{"compound": "ordered In₀.₇₅Ga₀.₂₅Se", "space_group": "Pmm2", "system": "Hg replacing Ga (HgGa), site fraction 1/4", "method": "r²SCAN+D3(BJ)", "a-axis lattice constant [Å]": 3.990, "lattice parameter b [Å]": 16.59, "c-axis lattice parameter [Å]": 6.908, "mean dopant–neighbour distance over the 4 closest atoms [Å]": 2.674, "change in average atomic volume [%]": 0.186}
{"compound": "Cs₄AuBr₃", "space_group": "Cmmm", "system": "Te replacing Br (TeBr) (site 1 of 2), site fraction 1/12", "method": "DFT-HSE06", "a-axis lattice constant [Å]": 10.50, "lattice parameter b [Å]": 14.79, "c-axis lattice parameter [Å]": 5.242, "mean dopant–neighbour distance over the 6 closest atoms [Å]": 3.826, "change in average atomic volume [%]": 1.391}
{"compound": "Hf₄TaC₅", "space_group": "R3̄m", "method": "DFT-r2SCAN", "a-axis lattice constant [Å]": 3.249, "c-axis lattice parameter [Å]": 39.86}
{"compound": "Zr₂Zn₃Al₃", "space_group": "Pmmm", "method": "DFT-r2SCAN", "a-axis lattice constant [Å]": 4.060, "lattice parameter b [Å]": 4.072, "c-axis lattice parameter [Å]": 8.033, "volumetric mass density [g/cm³]": 5.746, "avg. NN distance rNN [Å]": 2.846, "avg. distance from Al to its 12 NNs [Å]": 2.864}
{"compound": "A15 V₃Pd", "system": "Mn replacing vanadium (Mn_V), site fraction 1/24", "method": "DFT-r2SCAN", "remark": "doubtful", "a-axis lattice constant [Å]": 4.795, "mean dopant–neighbour distance over the 14 closest atoms [Å]": 2.791, "change in average atomic volume [%]": 0.883}
{"compound": "ScCuZrSe₄", "space_group": "Imma", "system": "Sr replacing Sc (SrSc), site fraction 1/4", "method": "DFT-r2SCAN", "a-axis lattice constant [Å]": 7.755, "lattice parameter b [Å]": 7.839, "c-axis lattice parameter [Å]": 11.06, "mean dopant–neighbour distance over the 6 closest atoms [Å]": 2.979, "change in average atomic volume [%]": 3.110}
{"compound": "BaMnPF", "space_group": "P4/nmm", "measured": "a = 4.179, c = 9.504 Å (293 K, diffraction)", "method": "DFT-r2SCAN", "a-axis lattice constant [Å]": 4.255, "c-axis lattice parameter [Å]": 9.460, "volumetric mass density [g/cm³]": 4.697, "avg. NN distance rNN [Å]": 2.587, "minimum interatomic distance [Å]": 2.541}
{"compound": "WCo₃Al₂", "space_group": "P4/mmm", "method": "DFT-PBEsol", "a-axis lattice constant [Å]": 2.738, "c-axis lattice parameter [Å]": 9.357, "volumetric mass density [g/cm³]": 9.818, "avg. NN distance rNN [Å]": 2.458, "minimum interatomic distance [Å]": 2.424}
{"compound": "Co₂Pt₂Cu₃", "space_group": "R3m", "method": "DFT-r2SCAN", "a-axis lattice constant [Å]": 2.643, "c-axis lattice parameter [Å]": 44.46}
{"compound": "2H-BaNiO₃", "system": "vanadium replacing Ni, site fraction 1/6", "method": "DFT-r2SCAN", "a-axis lattice constant [Å]": 5.670, "c-axis lattice parameter [Å]": 4.784, "mean dopant–neighbour distance over the 6 closest atoms [Å]": 1.888, "change in average atomic volume [%]": 0.818}
{"compound": "TiNiSnS₃", "system": "2D form", "method": "DFT-r2SCAN", "a-axis lattice constant [Å]": 3.494, "lattice parameter b [Å]": 9.645, "out-of-plane distance between the outermost atoms [Å]": 5.701}
{"compound": "SrSc₂FeO₆", "space_group": "R3̄", "system": "Ru replacing Fe (RuFe), site fraction 1/4", "method": "DFT-r2SCAN", "a-axis lattice constant [Å]": 5.651, "c-axis lattice parameter [Å]": 14.17, "mean dopant–neighbour distance over the 6 closest atoms [Å]": 1.958, "change in average atomic volume [%]": 1.719}
{"compound": "TaW₃S₇Te", "space_group": "P3m1", "system": "I replacing S (IS) (site 4 of 7), site fraction 1/28", "method": "r²SCAN+D3(BJ)", "a-axis lattice constant [Å]": 3.258, "c-axis lattice parameter [Å]": 25.36, "mean dopant–neighbour distance over the 3 closest atoms [Å]": 2.792, "change in average atomic volume [%]": 1.507}
{"compound": "Ir₂SnB₂", "space_group": "I4/mmm", "method": "DFT-r2SCAN", "a-axis lattice constant [Å]": 3.283, "c-axis lattice parameter [Å]": 12.03, "volumetric mass density [g/cm³]": 13.44, "avg. NN distance rNN [Å]": 2.298, "avg. distance from Sn to its 8 NNs [Å]": 2.813}
{"compound": "zircon-type LuVO₄", "space_group": "I4₁/amd", "system": "Ta replacing Lu (Ta_Lu), site fraction 1/6", "method": "DFT-r2SCAN", "a-axis lattice constant [Å]": 6.950, "c-axis lattice parameter [Å]": 6.222, "mean dopant–neighbour distance over the 8 closest atoms [Å]": 2.128, "change in average atomic volume [%]": -1.766}
{"compound": "ordered Sn₀.₂Ge₀.₈", "space_group": "Cm", "system": "Bi replacing Sn (BiSn) (site 1 of 2), site fraction 1/6", "method": "DFT-r2SCAN", "a-axis lattice constant [Å]": 13.77, "lattice parameter b [Å]": 4.165, "c-axis lattice parameter [Å]": 10.22, "mean dopant–neighbour distance over the 4 closest atoms [Å]": 2.750, "change in average atomic volume [%]": 1.717}